Task: estimate the r2SCAN result for kesterite Cu2ZnGeS4 (space group I-4).
Answer: volume per atom 18.5 Å³/atom

Q: What does vdW-DF-cx give for MnPd (space group #221)?
A: The volume per atom is 14.0 Å³/atom.
Experimentally, it has a volume of 15.63 Å³/atom (diffraction).

Q: What does vdW-DF3-opt2 give for neodymium hexaboride (space group #221)?
A: The volume per atom is 10.0 Å³/atom.
Measurements on it find a volume of 10.05 Å³/atom (diffraction).

Q: What does revPBE+D3 give for osbornite (titanium nitride)?
A: The volume per atom is 9.2 Å³/atom.
In the lab, TiN (Fm-3m) shows a volume of 9.49 Å³/atom (diffraction).

Q: What does LDA give for CaTaO2N (space group Pmc21)?
A: The volume per atom is 11.8 Å³/atom.

Q: What does r2SCAN+D3 give for copper zinc silicon sulfide (space group #31)?
A: The volume per atom is 17.6 Å³/atom.
Experimentally, it has a volume of 18.26 Å³/atom (296 K, diffraction).

Q: What does LDA give for CeRh3 (space group Pm-3m)?
A: The volume per atom is 15.6 Å³/atom.
Experiment gives it a volume of 16.28 Å³/atom (diffraction).

Q: What does r2SCAN+D4 give for Ba3Er2P4S16 (space group #60)?
A: The volume per atom is 24.6 Å³/atom.
Experiment gives it a volume of 24.56 Å³/atom (293 K, diffraction).

Q: What does optB88-vdW give for alpha-indium(I) chloride?
A: The volume per atom is 29.6 Å³/atom.
In the lab, InCl (P213) shows a volume of 29.56 Å³/atom (diffraction).

Q: What does r2SCAN give for L12 ErPt3?
A: The volume per atom is 16.8 Å³/atom.
When it is measured, the volume is 16.63 Å³/atom (diffraction).

Q: What does r2SCAN+rVV10 give for CsTmZnTe3 (space group #63)?
A: The volume per atom is 34.9 Å³/atom.
In experiments on CsTmZnTe3 (Cmcm), the volume is 34.86 Å³/atom (153 K, diffraction).

Task: estimate the PBE0 result for B20 iron germanide.
Answer: volume per atom 13.9 Å³/atom
When FeGe (P213) is measured, the volume is 12.89 Å³/atom (diffraction).

Task: estimate the SCAN result for alpha-rhodium(III) oxide.
Answer: volume per atom 10.5 Å³/atom

Q: What does PET-MAD (a learned potential that was trained on r2SCAN), at its own relaxed structure and not DFT's give for rhodium silicide (space group #14)?
A: The volume per atom is 13.3 Å³/atom.
In the lab, it shows a volume of 13.04 Å³/atom (diffraction).

Q: What does SCAN give for rocksalt yttrium antimonide (space group #225)?
A: The volume per atom is 29.8 Å³/atom.
Measurements on it find a volume of 29.28 Å³/atom (diffraction).

Task: estimate the vdW-DF2 result for Tm2CdS4 thiospinel.
Answer: volume per atom 26.4 Å³/atom

Q: What does optB86b-vdW give for Heusler Co2TiSi?
A: The volume per atom is 11.7 Å³/atom.

Q: What does r2SCAN+rVV10 give for Zr2InC MAX phase (space group #194)?
A: The volume per atom is 18.2 Å³/atom.

Task: estimate the PBE0 result for bismuth selenoiodide (space group #62).
Answer: volume per atom 36.2 Å³/atom
Experiment gives it a volume of 32.34 Å³/atom (293 K, diffraction).

Q: What does r2SCAN give for Sm2Ti2O5S2 (space group #139)?
A: The volume per atom is 15.3 Å³/atom.
In experiments on it, the volume is 15.22 Å³/atom (diffraction).

Q: What does PBEsol give for tetragonal rutile tin dioxide?
A: The volume per atom is 12.2 Å³/atom.
As measured, it has a volume of 11.91 Å³/atom (diffraction).

Task: estimate the MS2 result for NbIr (space group #123).
Answer: volume per atom 15.6 Å³/atom
As measured, it has a volume of 15.68 Å³/atom (diffraction).

Task: estimate the AM05 result for linnaeite (tricobalt tetrasulfide).
Answer: volume per atom 13.6 Å³/atom
As measured, Co3S4 (Fd-3m) has a volume of 14.91 Å³/atom (diffraction).

Task: estimate the r2SCAN+rVV10 result for K3B6O10Br (space group #160).
Answer: volume per atom 12.8 Å³/atom
Experiment gives it a volume of 13.12 Å³/atom (296 K, diffraction).

Task: estimate the r2SCAN0 result for Th3P4-type La3Te4.
Answer: volume per atom 32.5 Å³/atom
Measurements on it find a volume of 31.79 Å³/atom (diffraction).

Q: What does MACE-MPA-0 (a learned potential that was trained on PBE), at its own relaxed structure and not DFT's give for indium(III) telluride (space group #44)?
A: The volume per atom is 37.2 Å³/atom.
When In2Te3 (F-43m) is measured, the volume is 35.18 Å³/atom (diffraction).

Q: What does vdW-DF-cx give for YNi2B2C (space group I4/mmm)?
A: The volume per atom is 10.7 Å³/atom.

Q: What does r2SCAN+D4 give for TiNiSb (space group #216)?
A: The volume per atom is 17.1 Å³/atom.
Experiment gives it a volume of 16.92 Å³/atom (diffraction).

Q: What does revPBE+D3 give for 1T-platinum disulfide?
A: The volume per atom is 16.4 Å³/atom.
Measurements on it find a volume of 18.26 Å³/atom (diffraction).

Q: What does BEEF-vdW give for diiron phosphide (space group #189)?
A: The volume per atom is 11.2 Å³/atom.
Measurements on it find a volume of 10.77 Å³/atom (diffraction).

Q: What does MS2 give for P-phase sodium niobate (space group #57)?
A: The volume per atom is 11.8 Å³/atom.
In the lab, it shows a volume of 11.89 Å³/atom (diffraction).

Task: estimate the vdW-DF3-opt2 result for thorianite (thorium dioxide).
Answer: volume per atom 14.6 Å³/atom
Experimentally, it has a volume of 14.63 Å³/atom (diffraction).